Computed values

Within r2SCAN, RbK2Mn2F7 (space group I4/mmm) (ε_biax = +1.5% in the (001) plane) (remark: not the ground state) is found to have a maximum site-projected spin moment of 4.183 Bohr magnetons, a total energy per atom referenced to zero strain of 2.237 meV atom⁻¹ and an average in-plane stress (tensile positive) of 1.470 GPa.
Within PBE, Lu2FeB4 (space group Ibam) is found to have a maximum site-projected spin moment of 1.470 Bohr magnetons.
Within PBEsol, manganese selenide (space group R-3m) (ε_biax = -1.5% in the (0001) plane) is found to have a maximum site-projected spin moment of 4.043 Bohr magnetons.
Within PBE, NiAu (space group P4/mmm) (spins alternating (110) planes) is found to have a maximum site-projected spin moment of 0.000 Bohr magnetons and a total energy minus that of the run with ferromagnetic starting moments of 0.57 meV per Ni atom.
MnAlO3 (space group P-1) was studied in PBE, where its maximum site-projected spin moment equals 3.065 Bohr magnetons.
Measurements on BiFeO3 (R3c) find an ordered moment of 3.75 μB (for Fe). bismuth ferrite (space group R3c) ((0001)-layered antiferromagnetic order) was studied in AM05, where its maximum site-projected spin moment equals 3.602 Bohr magnetons.
Experimentally, unstrained MnNiO3 (R-3) has an ordered moment of 2.2 μB (for Mn, neutron diffraction). ilmenite-type MnNiO3 (ε_biax = -2.4% in the (11-20) plane) was studied in PBE+U, where its maximum site-projected spin moment equals 2.890 Bohr magnetons.
Within PBE, Mn2OS (space group P21/m) (ε_biax = -1.6% in the (100) plane) is found to have a maximum site-projected spin moment of 4.070 Bohr magnetons.
Within r2SCAN, NaNiV2O7 (space group P2/c) is found to have a maximum site-projected spin moment of 0.940 Bohr magnetons.
Within r2SCAN, Rb2LiMoF6 (space group Fm-3m) is found to have a maximum site-projected spin moment of 2.497 Bohr magnetons.
VHf2NbO8 (space group Cmm2) was studied in HSE06, where its maximum site-projected spin moment equals 1.848 Bohr magnetons.
CoSbO4 (space group I-4m2) (-1.6% biaxial strain in the (100) plane) was studied in PBE (remark: doubtful), where its maximum site-projected spin moment equals 0.882 Bohr magnetons.
AgCrHfS4 (space group P2/m) (-0.8% [100] uniaxial strain) was studied in HSE03, where its maximum site-projected spin moment equals 3.046 Bohr magnetons.
Within PBE+U, CsGd2CuS4 (space group Cmcm) is found to have a maximum site-projected spin moment of 6.860 Bohr magnetons.
Cu2ZnSnO4 (space group P-3m1) was studied in LDA+U, where its maximum site-projected spin moment equals 0.000 Bohr magnetons.
VTaO2Se2 (space group Cmmm) was studied in HSE06, where its maximum site-projected spin moment equals 1.992 Bohr magnetons.
CrGaO3 (space group R32) (+2.25% biaxial strain in the (0001) plane) was studied in PBE+U, where its maximum site-projected spin moment equals 2.723 Bohr magnetons.
Within PBEsol, LiAgSnNi3O8 (space group R3m) is found to have a maximum site-projected spin moment of 0.449 Bohr magnetons.
Within LDA, Sr3Co2O5Cl2 (space group I4/mmm) (+1.5% [110] uniaxial strain) (remark: doubtful) is found to have a maximum site-projected spin moment of 1.461 Bohr magnetons.
MgCr2Si2O8 (space group P-3c1) was studied in r2SCAN, where its maximum site-projected spin moment equals 2.810 Bohr magnetons.
SrVSi3O9 (space group P-6c2) was studied in r2SCAN, where its maximum site-projected spin moment equals 0.990 Bohr magnetons.
In experiments on NiWO4 (P2/c), the ordered moment is 2.25 μB (single crystal, for Ni, single-crystal neutron diffraction). Within PBEsol, monoclinic nickel tungstate (spin-polarized, FM) is found to have a maximum site-projected spin moment of 1.506 Bohr magnetons.
Within r2SCAN+rVV10, La3FeAl2O9 (space group Cmmm) (remark: doubtful) is found to have a maximum site-projected spin moment of 1.666 Bohr magnetons.
Within PBEsol, CdMnTe2 (space group Cm) (+3% [100] uniaxial strain) is found to have a maximum site-projected spin moment of 4.025 Bohr magnetons, a total energy per atom referenced to zero strain of 3.068 meV atom⁻¹ and an applied uniaxial stress (σ > 0 for tension) of 1.100 GPa.